Simulation summary

AuCdCsS2 in Cmme, structure relaxed with r2SCAN+rVV10 / an optimally tuned hybrid with spin-orbit coupling / calculated min. direct gap 3.64 eV
copper(I) nitride in Pm-3m / optB88-vdW / calculated E_g 0.35 eV; vs observed: band gap = 1.75 eV
pyrochlore KO6Os2 / optB88-vdW / m_spin(Os) 0.00 μ_B
chalcopyrite AgAlSe2 in I-42d / hybrid DFT (HSE06) / lattice constant a 6.005 Å / c 10.999 Å; vs observed: a = 5.968 Å
MnPt in P4/mmm / PET-OMat (a learned potential that was trained on PBE), at its own relaxed structure and not DFT's / mean atomic volume 15.0 Å^3/atom; vs observed: volume = 14.66 Å³/atom (diffraction)
molybdenum antimonide in Im-3m / DFT-LDA / formation enthalpy -0.06 eV per atom
scheelite-type calcium molybdate in I4_1/a / rVV10 (remark: without LO-TO splitting) / highest phonon wavenumber at q = 0 (without LO–TO splitting) 844 cm^-1; vs observed: highest zone-centre phonon = 877 cm⁻¹ (Raman spectroscopy)
rock-salt tin(II) telluride in Fm-3m / r2SCANh / calculated E_g 0.40 eV; vs observed: band gap = 0.2 eV
rock-salt RbBr in Fm-3m / AM05 / formation enthalpy -1.73 eV per atom; vs observed: formation enthalpy = -389.1 kJ/mol (B1, 298 K)
FeB-type hafnium monosilicide in Pnma / hybrid DFT (HSE06) / mean atomic volume 16.9 Å^3/atom; vs observed: volume = 16.97 Å³/atom (diffraction)
tetragonal potassium hydrogen difluoride / DFT-LDA (remark: the highest polar mode's) / Γ-point TO mode frequency 1699 cm^-1
chalcocyanite (copper(II) sulfate) / revTPSS / mean atomic volume 11.7 Å^3/atom; vs observed: volume = 11.36 Å³/atom (diffraction)